First-principles data

Au (Fm-3m) by DFT-r2SCAN => lattice constant a 4.124 Å, density 18.65 g/cm³, mean distance to the nearest neighbour 2.916 Å, shortest distance from Au to another atom 2.916 Å; vs lab value: a = 4.07 Å (face-centered cubic, 293 K, printed as angstrom, possibly old kX scale), density 19.32 g/cm³ (fcc, 273 K)
B1 cadmium sulfide, +4.5% uniaxial deformation along [001] by DFT-r2SCAN => lowest optical phonon at the zone centre (negative if imaginary) -39.58 cm⁻¹
AgGaC4P2N2 (Cmm2) by DFT-PBEsol => mean electronic relative permittivity 2.869, long-wavelength refractive index (mean over directions) 1.694
Cs₂SF₄Cl₂ (I4/m, no. 87) by DFT-r2SCAN => formation energy -1.89 eV/atom
Lu2Mn3NiGa4 (C222) by DFT-HSE06 (remark: not the ground state; doubtful) => volume 18.2 Å³/atom
Sc2PbSnO6 (R3), +3% biaxial strain in the (0001) plane by DFT-r2SCAN => lowest optical phonon at the zone centre (negative if imaginary) 74.79 cm⁻¹
cubic zirconium carbide, (110)-plane biaxial strain: -3% by DFT (LDA) => calculated band gap 0.00 eV
powellite (calcium molybdate), (001)-plane biaxial strain: +1% by DFT (LDA) => volume 12.4 Å³/atom; vs lab value: unstrained CaMoO4 (I41/a): volume 12.99 Å³/atom (298 K, diffraction)
zirconium tantalum germanide (ZrTa₃Ge₂) (Fmm2, no. 42) by DFT-PBEsol => calculated band gap 0.00 eV
VS2 (R3m) by rVV10 => volume 17.8 Å³/atom
gadolinium palladium antimonide (GdPdSb) (F4̄3m, no. 216) by WC => net magnetic moment 2.33 μB/atom
Mg-Ti-Ir-Zn compound MgTiIrZn (F4̄3m, no. 216) by rVV10 => volume 15.6 Å³/atom
Be2Mg2SeTe3 (P-4m2) by DFT (LDA) => bulk modulus 53 GPa
ordered Mg₀.₅Zn₀.₅S (P4̄m2, no. 115) by DFT-PBEsol => lowest optical phonon at the zone centre (negative if imaginary) 99.65 cm⁻¹, mean electronic relative permittivity 5.049, long-wavelength refractive index (mean over directions) 2.247, birefringence (extraordinary less ordinary index) -0.034
lithium iridium selenide (LiIrSe₂) (P3̄m1, no. 164) by DFT-HSE06 => calculated smallest direct gap 1.800 eV
barium scandium oxide (Ba₂Sc₂O₅) (P4/mmm, no. 123) by BLYP => volume 16.6 Å³/atom
TaAl (P4/nmm), on the lattice of WAl by DFT-r2SCAN => mean distance to the nearest neighbour 2.670 Å, mean distance from the Ta site to its 14 nearest neighbours 2.896 Å
rubidium potassium gold arsenide (RbK₄AuAs₂) (R3̄m, no. 166) by DFT-r2SCAN (remark: doubtful) => hole mass (harmonic mean over directions) 0.936 m_e
BaMgAsF (P4/nmm, no. 129) by TASK => calculated smallest direct gap 2.691 eV
Ta-Pd-Rh-Al compound TaPdRhAl (I4/mmm, no. 139) by DFT-HSE06 => density of states within about 0.4 eV of the Fermi level 0.302 states/eV per atom, shear modulus (Hill average) 112.5 GPa, Young's modulus (Hill average) 288.5 GPa, highest zone-centre vibration of the computed cell 355.6 cm⁻¹, energy of mixing from TaRh2Al and TaPd2Al in the P4/mmm structure -15.01 meV/atom, Poisson's ratio (Hill average) 0.283
bismuth rhodium iodide (BiRhI₆) (C2, no. 5), -2.25% uniaxial deformation along [100] by r²SCAN+D3(BJ) => calculated smallest direct gap 1.429 eV
Rb₂HfCl₂I₄ (C2/m, no. 12), +1% uniaxial deformation along [100] by mBEEF => calculated smallest direct gap 2.830 eV
lanthanum molybdenum nitride (LaMoN₃) (Pmc2₁, no. 26), -1.6% uniaxial deformation along [010] by DD-RSH-CAM+SOC => calculated band gap 1.36 eV
ordered MgSb₁.₅As₀.₅ (C2, no. 5) by OFR2 => volume 28.4 Å³/atom